Computed values

zvyagintsevite (Pd3Pb)
functional: PBEsol
remark: without LO-TO splitting
ω_max(Γ): 188 cm⁻¹

3R-CuAlO2, +1% biaxial strain parallel to (0001), zero out-of-plane strain
functional: PET-OMAD-S (machine-learned potential)
remark: without LO-TO splitting
ω_max(Γ): 734 cm⁻¹
lab value: unstrained CuAlO2 (delafossite, R-3m): highest zone-centre phonon 767 cm⁻¹ (powder, Raman spectroscopy)

InB3P4 (P-4m2, #115)
functional: PBEsol
remark: without LO-TO splitting
ω_max(Γ): 728 cm⁻¹

Li2SiN2 (I4/mmm, #139)
functional: PBEsol
remark: without LO-TO splitting
ω_max(Γ): 1258 cm⁻¹

InAuPdCu (P3m1, #156)
functional: PBEsol
remark: without LO-TO splitting
ω_max(Γ): 204 cm⁻¹

rock salt PbSe
functional: PBEsol
remark: without LO-TO splitting
ω_max(Γ): 51 cm⁻¹
lab value: zone-centre TO phonon 44 cm⁻¹ (300 K)

B2PSb (R3m, #160), (0001) in-plane biaxial strain of +2%
functional: PBEsol
remark: without LO-TO splitting
ω_max(Γ): 749 cm⁻¹

AgBaAs (P-6m2, #187)
functional: SevenNet-0 (machine-learned potential)
remark: without LO-TO splitting
ω_max(Γ): 133 cm⁻¹

antifluorite Rb2S
functional: PBEsol
remark: without LO-TO splitting
ω_max(Γ): 146 cm⁻¹

TaNbC2 (P-6m2)
functional: PBEsol
remark: without LO-TO splitting
ω_max(Γ): 695 cm⁻¹

Ca3GeAs (Pm-3m)
functional: PBEsol
remark: without LO-TO splitting
ω_max(Γ): 316 cm⁻¹

zinc blende BeSe, under an applied pressure of 4 GPa
functional: LDA
remark: without LO-TO splitting
ω_max(Γ): 552 cm⁻¹
lab value: BeSe (F-43m): highest zone-centre phonon 501 cm⁻¹ (film, Raman scattering)

wurtzite ZnS (P63mc, #186), under uniaxial strain of -0.5% in the [0001] direction
functional: Stillinger-Weber (force field)
remark: without LO-TO splitting
ω_max(Γ): 474 cm⁻¹
lab value: unstrained ZnS (F-43m): highest zone-centre phonon 276.9 cm⁻¹ (inelastic neutron scattering at room temperature)

RuCuAl4 (I422, #97)
functional: PBEsol
remark: without LO-TO splitting
ω_max(Γ): 367 cm⁻¹

AlHfCN (R3m)
functional: MACE-MPA-0 (machine-learned potential)
remark: without LO-TO splitting
ω_max(Γ): 645 cm⁻¹

GaAlN2 (R-3m, #166)
functional: PBEsol
remark: without LO-TO splitting
ω_max(Γ): 683 cm⁻¹

AuCu2 (Fd-3m, #227)
functional: PBEsol
remark: without LO-TO splitting
ω_max(Γ): 347 cm⁻¹

γ-TiAl (P4/mmm, #123), (001) in-plane biaxial strain of +3%
functional: PBEsol
remark: without LO-TO splitting
ω_max(Γ): 308 cm⁻¹

NiCuAl2 (P4/mmm, #123)
functional: PBEsol
remark: without LO-TO splitting
ω_max(Γ): 349 cm⁻¹

YGa2 (P6/mmm, #191), (11-20) in-plane biaxial strain of -0.75%
functional: PET-OMAD-S (machine-learned potential)
remark: without LO-TO splitting
ω_max(Γ): 279 cm⁻¹

AgCuAl (P3m1, #156)
functional: EAM (force field)
remark: without LO-TO splitting
ω_max(Γ): 260 cm⁻¹

NaZn3 (Pm-3m, #221)
functional: PBE+D3(BJ)
remark: without LO-TO splitting
ω_max(Γ): 249 cm⁻¹

GaAlSb2 (P-4m2, #115)
functional: PBEsol
remark: without LO-TO splitting
ω_max(Γ): 325 cm⁻¹

Janus SnSSe (P3m1, #156), (0001) in-plane biaxial strain of +1%
functional: PBE+D3(BJ)
remark: without LO-TO splitting
ω_max(Γ): 299 cm⁻¹